Simulation summary

Task: estimate the GFN1-xTB (tight binding) result for ordered In$_{0.5}$Ga$_{0.5}$P (P3m1, #156) (+1.2% (0001) biaxial strain).
Answer: energy relative to the unstrained cell 2.982 meV/atom and mean in-plane stress, positive in tension 1.640 GPa

Task: estimate the MACE-MPA-0 (machine-learned potential) result for ordered Mg$_{0.5}$Zn$_{0.5}$O (P3m1, #156) (-0.8% (0001) biaxial strain).
Answer: volume 12.2 Å³ per atom

Q: What does SevenNet-0 (machine-learned potential) give for Ca$_2$BiTaO$_6$ (Pmm2, #25) (remark: without LO-TO splitting)?
A: The highest zone-center phonon frequency is 793 cm⁻¹.

Task: estimate the GGA-PBE result for Mo3ZnN (Pm-3m).
Answer: formation energy -0.09 eV per atom

Q: What does GFN1-xTB (tight binding) give for Ti$_5$C$_2$N$_3$ (C2/m, #12)?
A: The bulk modulus is 249 GPa.

Task: estimate the TPSS result for Sn$_2$CSi (R3m, #160).
Answer: density of states within about 0.2 eV of the Fermi level 0.204 states/eV per atom and mean Fermi velocity 3.941 10⁵ m/s

Q: What does MACE-MPA-0 (machine-learned potential) give for CoNi$_3$Si$_8$ (C2/m, #12) (under biaxial strain of +1.5% in the (010) plane, other dimensions fixed)?
A: The energy relative to the unstrained cell is 6.869 meV/atom and the mean in-plane stress, positive in tension is 5.210 GPa.

Q: What does LDA give for Cu$_5$Pt$_3$Ni$_2$ (P2/m, #10) (remark: doubtful)?
A: The formation energy is -0.04 eV per atom.

Q: What does GGA-PBE give for InBP$_2$ (R3m, #160) (-3.6% (0001) biaxial strain)?
A: The density of states within about 0.2 eV of the Fermi level is 0.217 states/eV per atom, the mean Fermi velocity is 4.437 10⁵ m/s, the energy relative to the unstrained cell is 21.63 meV/atom and the mean in-plane stress, positive in tension is -4.606 GPa.

Q: What does PET-MAD-S 1.6 (machine-learned potential) give for MoNbAg2Al4 (Pmm2, #25) (-1.6% (100) biaxial strain)?
A: The volume is 15.7 Å³ per atom.

Task: estimate the PET-OMat-S (machine-learned potential) result for zinc-blende indium antimonide (F$\bar{4}$3m, #216) (+1% (111) biaxial strain).
Answer: volume 37.0 Å³ per atom
Measurements on unstrained InSb (F-43m) find a volume of 33.98 Å³/atom (diffraction).

Q: What does GGA-PBEsol give for Ni (Fm-3m)?
A: The density of states within about 0.2 eV of the Fermi level is 1.634 states/eV per atom, the mean Fermi velocity is 2.912 10⁵ m/s, the spin polarisation near the Fermi level is -79.17 %, the shear modulus (Hill average) is 110.4 GPa, the Young's modulus (Hill average) is 285.7 GPa and the elastic constant C11 is 322.6 GPa.
In the lab, it shows a shear modulus of 76 GPa (electroformed), a Young's modulus of 200 GPa (fcc) and a C11 of 246.5 GPa (single crystal, 293 K, adiabatic).

Task: estimate the GGA-PBE result for BaWSb2 (I4/mmm) (remark: doubtful: it includes the strain energy of another functional's geometry).
Answer: formation energy -0.20 eV per atom

Q: What does PET-OMat-S (machine-learned potential) give for Fe$_2$CoNi (P4/mmm, #123)?
A: The formation energy is 0.01 eV per atom.

Q: What does SevenNet-l3i5 (machine-learned potential) give for SnHfSiO$_6$ (P2, #3)?
A: The lowest optical phonon at the zone centre (negative if imaginary) is -75.27 cm⁻¹.

Q: What does GGA-PBEsol give for HfSn$_3$O$_8$ (C2/m, #12) (+2.4% (001) biaxial strain)?
A: The mean electron effective mass is 0.26 electron masses.

Task: estimate the HSE06@PBE result for Sr$_2$ZrSnO$_6$ (I4/m, #87) (uniaxially strained by +0.8% along [001]).
Answer: theoretical smallest direct gap 5.997 eV

Task: estimate the PW91 result for ordered Cd$_{0.5}$Hg$_{0.5}$Te (P$\bar{4}$m2, #115) (uniaxially strained by +2% along [100]).
Answer: energy relative to the unstrained cell 1.497 meV/atom and uniaxial stress, positive in tension 0.708 GPa

Task: estimate the PET-OMat-S (machine-learned potential) result for Ti$_2$SiPb (P$\bar{6}$m2, #187) (-0.5% (0001) biaxial strain).
Answer: volume 19.9 Å³ per atom

Task: estimate the LDA result for LuIn$_3$ (Pm$\bar{3}$m, #221) (remark: doubtful).
Answer: mean Fermi velocity 7.127 10⁵ m/s

Q: What does AM05 give for In$_2$GaSb$_3$ (Imm2, #44) (uniaxial [100] strain of +3.6%, laterally clamped) (remark: doubtful)?
A: The energy relative to the unstrained cell is 9.275 meV/atom.

Q: What does GGA-PBE give for CsCl-type rhodium aluminide?
A: The bulk modulus is 193 GPa.

Task: estimate the GGA-PBE result for BaHfH$_6$ (R$\bar{3}$m, #166) (pressurized to 6 GPa).
Answer: density of states within about 0.2 eV of the Fermi level 0.081 states/eV per atom

Q: What does r²SCAN give for MnCoNi$_6$ (C2/m, #12) (+1% (001) biaxial strain)?
A: The net magnetic moment is 1.22 μB per atom.